Calculated properties

B1 PbTe | revTPSS (remark: without LO-TO splitting) | top zone-centre optical mode: 48 cm⁻¹ [experiment: highest zone-centre phonon = 31.46 cm⁻¹ (rocksalt, 296 K, inelastic neutron scattering)]
ordered Ga0.5Al0.5P0.5Sb0.5 (space group Pmm2, No. 25), keeping the GaAlAsSb lattice | PBE | calculated energy gap: 0.1 eV
KBBF (KBe2BO3F2), -0.75% equibiaxial strain in (0001) | LDA | average electron effective mass: 0.59 m0
CdSnO2 (space group P4mm, No. 99), keeping the ZnSnO2 lattice | LDA | calculated energy gap: 0.3 eV
ordered ReS1.5Se0.5, freestanding sheet | PBE (remark: doubtful) | electron work function: 4.7 eV
TiIn (space group P4/mmm, No. 123) | r²SCAN | near-Fermi-level density of states (DOS, window half-width ≈ 0.2 eV): 0.710 states/eV per atom | mean magnitude of the group velocity on the Fermi surface: 4.022 10⁵ m/s | G_Hill: 62.19 GPa | Hill-averaged Young's modulus: 156.1 GPa | elastic modulus C11: 188.0 GPa | elastic modulus C12: 59.90 GPa
In2AlBN4 (space group Cm, No. 8) | HSE06@PBE | calculated energy gap: 1.7 eV
CoNiGeSi (space group Pm, No. 6), -1.6% uniaxial strain parallel to [100] | PBE | cell volume per atom: 13 Å³/atom
MgCd2S2Se (space group P3m1, No. 156), -1.6% equibiaxial strain in (11-20) | PBEsol | E_strained − E_unstrained: 3.565 meV atom⁻¹ | average of the two in-plane principal stresses (tension taken as positive): -1.311 GPa
ZnSiO3 (space group R32, No. 155), +3.6% axial strain along [0001] at fixed cross-section | PBE+D3(BJ) | calculated minimum vertical band gap: 2.985 eV
BaCaAsI (space group Pmm2), on the lattice of BaCaPI | PBEsol | orientationally averaged effective hole mass (harmonic average): 1.035 m0
GaS, freestanding sheet | PBE | mean 2D Young's modulus: 78.22 N/m